First-principles data

r2SCAN gives Nb₄GaC₃ (space group P6₃/mmc) a density of 7.69 g/cm³, a formation energy with respect to competing phases of -12 meV/atom, a cohesive energy (E_coh) of 7.09 eV atom⁻¹ and a DOS at EF of 0.28 per eV per atom.
r2SCAN predicts that NaTi₅O₃ (space group P3̄m1) has a density of 4.47 g/cm³, a formation energy with respect to competing phases of 31 meV/atom, a cohesive energy (E_coh) of 5.59 eV atom⁻¹ and a DOS at EF of 0.27 per eV per atom.
r2SCAN predicts that a RaGe₂O₅(121̄) slab (space group P1̄) (remark: a learned potential puts a cut that couldn't be used 0.07 J/m² lower) has an ionisation energy I at the semilocal level of 6.17 eV and an electron affinity χ from a semilocal functional of 2.65 eV.
RPA, on RPBE's structures gives a Pd₄Sb(001) slab (space group C2/m) (sites: 1) an E_ads(H) from the RPA of -0.46 eV, an E_ads(S) from the RPA of -0.64 eV and a RPA adsorption energy difference ΔE_H* − ΔE_S* of 0.18 eV.
r2SCAN gives Hf₅Co₂Ni₁₀ (space group Imm2) a net magnetization of 0.2 μB per atom.
r2SCAN+rVV10 gives Ba₃In₂Ge₂Br₂ (space group P6₃/mmc) an atomic volume of 34 A^3/atom.
HSE06 gives Cs₂TiO₃ (space group Cmcm) an atomic volume of 24 A^3/atom.
r2SCAN predicts that Cs2Ba4CuZn4Ge4Si25 (space group I-4) has a mean E_vac for a set of vacancies of 2.04 eV.
r2SCAN+U gives Ba₄Mn₄MoO₃(PO₄)(P₂O₇)₃ (space group P1) a net magnetization of 0.0 μB per atom.
r2SCAN gives a Ti₂WRu₅B₂(100) slab (space group P4/mbm) a γ_surf of 3.0 J/m2.
rev-vdW-DF2 predicts that GdSnI₈O₂₃Cl (space group P1) has a density of 4.99 g/cm³ and a formation energy with respect to competing phases of 40 meV/atom.
r2SCAN predicts that a CaCoSi₂(010) slab (space group Cmcm) (remark: on the first side of (010), N next to Ca, H to Si) has a r²SCAN co-adsorption energy of adjacent NH₃ fragments of -1.69 eV.
DD-r2SCANH with spin-orbit coupling predicts that InPaO4 (space group P2/c) has an excess of the smallest direct bandgap over the fundamental bandgap at the DD-r2SCANH level of 0.18 eV.
DD-r2SCANH with spin-orbit coupling predicts that HgCd4S5 (space group R3m) has an excess of the smallest direct bandgap over the fundamental bandgap at the DD-r2SCANH level of 0.00 eV.
r2SCAN+rVV10 predicts that MgAl₂Se₄ (space group I4̄) has an atomic volume of 25 A^3/atom.
RPBE against the same mixture relaxed again predicts that LaCo₃Ni₂ (space group P6/mmm) (compare: mixture) has a RPBE reaction energy for formation from the competing phases of 58 meV/atom.
the study of doping limits (r2SCAN, against HSE06's band edges) predicts that MgSi₂B₁₂ (space group Pbam) has a p-type pinning energy relative to the VBM of 0.75 eV, an n-type Fermi-level limit below EC of 1.15 eV and a lower of the two doping limits, each measured into the gap from its band edge of 0.75 eV.
PBEsol gives V₄W₅S (space group Cmcm) an atomic volume of 14 A^3/atom.
r2SCAN predicts that a Be₂Sn₃Se₃S₃Br₄(103̄) slab (space group P2/m) has a γ_surf of 0.1 J/m2.
RPBE predicts that a UNi₂Zn₃(101) slab (space group Imm2) (remark: on the Zn side of (101), nearest to U and Zn) has a dissociative adsorption barrier of gas-phase N₂ (RPBE) of 1.19 eV.
r2SCANh predicts that Na₂Mo₃Se₄ (space group P1̄) has a theoretical lowest direct bandgap of 1.91 eV, a theoretical band-gap energy (incl. SOC) of 1.80 eV, a density of 5.76 g/cm³ and a formation energy with respect to competing phases of -10 meV/atom.
r2SCAN+rVV10 predicts that PtSbSiS4Br3 (space group P-1) has a density of 4.63 g/cm³, a formation energy with respect to competing phases of 30 meV/atom and a cohesive energy (E_coh) of 3.63 eV atom⁻¹.
r2SCAN+rVV10 predicts that LiY2FeO6 (space group P21/c) has a compression modulus of 148 GPa.
r2SCAN predicts that ThSi2-type BaGe₂ (space group I4₁/amd) has an atomic volume of 28 A^3/atom. Experiment gives it a volume of 27.76 Å³/atom (diffraction).